First-principles data

| compound | symmetry | system | functional | volume [Å³/atom] | expt. |
|---|---|---|---|---|---|
| AgNO2 | Imm2, orthorhombic | - | r2SCAN+D3(BJ) | 13.0 | volume 14.10 Å³/atom (diffraction) |
| rock-salt PbSe | Fm-3m, cubic | under uniaxial strain of +3% in the [110] direction | r2SCAN+rVV10 | 29.3 | unstrained PbSe (Fm-3m): volume 28.67 Å³/atom (298 K, diffraction) |
| YTaO4 | P-4m2 | at 16 GPa | PBEsol | 10.5 | YTaO4 (P2/c) at ambient pressure: volume 12.22 Å³/atom (diffraction) |
| Zn2TeSe | P-4m2, tetragonal | (100) plane strained biaxially by -1% | PBE | 26.1 | - |